[PET-OMat-S (machine-learned potential)] Hf5NbN6 [C2/m], -1.5% biaxial strain in the (001) plane: volume = 11.4 Å³ per atom
[PBEsol+D3(BJ)] Cd5Se4Te [I-4m2, No. 119]: hole mass (harmonic mean over directions) = 0.137 m_e
[SevenNet-0 (machine-learned potential)] AlCoMnTa [F-43m, No. 216]: lowest optical phonon at the zone centre (negative if imaginary) = 145.3 cm⁻¹
[LDA (VWN)] Hg2Na2CTe [P-6m2, No. 187]: density of states within about 0.2 eV of the Fermi level = 0.421 states/eV per atom
[r²SCAN+rVV10] CdSiSe2 [P-6m2] (remark: doubtful): density of states within about 0.2 eV of the Fermi level = 0.061 states/eV per atom
[PBE] CoGa2 [P4/mmm]: bulk modulus = 116 GPa
[LDA] Al2Co [P-3m1, No. 164]: bulk modulus = 130 GPa
[PBEsol] AlInO3 [R3, No. 146]: formation energy = -2.30 eV per atom
[LAK] TiHfN2 [P4/mmm, No. 123], +3.6% shear strain between [100] and [001]: density of states within about 0.2 eV of the Fermi level = 0.407 states/eV per atom, mean Fermi velocity = 7.367 10⁵ m/s, energy relative to the unstrained cell = 6.308 meV/atom, shear stress = 5.271 GPa
[r²SCAN+rVV10] MoW3Se4Te4 [Pm, No. 6]: lattice constant a = 6.096 Å, lattice constant b = 3.382 Å, lattice constant c = 14.34 Å, density = 8.339 g/cm³, mean distance to the nearest neighbour = 2.611 Å, β of the conventional cell = 96.86 °
[PBEsol] rock-salt TiC [Fm-3m]: elastic constant C44 = 172.1 GPa, Poisson's ratio (Hill average) = 0.215, longitudinal speed of sound in a polycrystal = 10.23 km/s, transverse speed of sound in a polycrystal = 6.159 km/s, elastic Debye temperature = 943.7 K [lab value: C44 175 GPa, Poisson's ratio 0.19 (ceramic, 298 K, hot-pressed, pulse echo overlap), longitudinal speed of sound 10.12 km/s (ceramic, ultrasonic pulse-echo), transverse speed of sound 6.1 km/s (ceramic, 96% dense, pulse-echo ultrasonic), Debye temperature 923 K]
[MACE-MPA-0 (machine-learned potential)] delta-hafnium(III) nitride: bulk modulus = 283 GPa [lab value: bulk modulus 260 GPa]